Simulation summary

Within GGA-PBE, tetragonal C1 Hf1 N1 Ti1 (P4/mmm) (+0.75% (001) biaxial strain) is found to have a lowest optical-branch frequency at the BZ center (negative for an imaginary mode) of 215.6 cm^-1.
SbTaCl8 (Cmmm) (at 0.5 GPa) was studied in PBE+D3(BJ), where its longest Ta bond length in the first coordination shell equals 2.388 Å and its volumetric strain equals -3.136 %.
tetragonal Ba2 O6 Sc1 Ta1 (P4/mmm) (P4/mmm-ordered, unlike-pair fraction 33%) was studied in GGA-PBEsol, where its atomic volume equals 14 Å3/atom.
BaCrSb2 (I4/mmm) (at 6 GPa) was studied in GGA-PBE, where its atomic volume equals 27 Å3/atom.
Within GGA-PBE, monoclinic Co1 Fe2 Mn1 Ni2 (P2/m) (+0.8% axial strain in the [010] direction) is found to have a magnetization M of 2.0 μB/atom.
Cu2InAlTe4 (I-4) was studied in r2SCAN+D3(BJ), where its calculated E$_{gap}$ equals 1.0 eV.
HfSiN2O (Cc) was studied in r2SCAN+rVV10, where its m$_e$* equals 0.52 mₑ.
rhombohedral Fe3 Ni3 Pt1 (R3m) (+1.2% (0001) biaxial strain) was studied in DFT-LDA, where its magnetization M equals 1.5 μB/atom.
Within SCAN, cubic Au3 Cd1 (Pm$\bar{3}$m) (at 12 gigapascals) is found to have an atomic volume of 16 Å3/atom. Experiment gives Au3 Cd1 (P4/mmm) at ambient pressure a volume of 17.46 Å³/atom (diffraction).
tetragonal lanthanum oxyiodide (P4/nmm) was studied in PBE+D3, where its formation energy per atom equals -3.0 eV per atom.
orthorhombic Al2 La1 O6 Sc1 (Imm2) (+1.5% axial strain in the [001] direction) was studied in r²SCAN, where its atomic volume equals 10 Å3/atom.
Within SevenNet-l3i5 (machine-learned potential), trigonal La2 Lu1 O6 Y1 (P3m1) (remark: without LO-TO splitting) is found to have a maximum zone-center phonon frequency (no LO-TO splitting) of 525 cm^-1.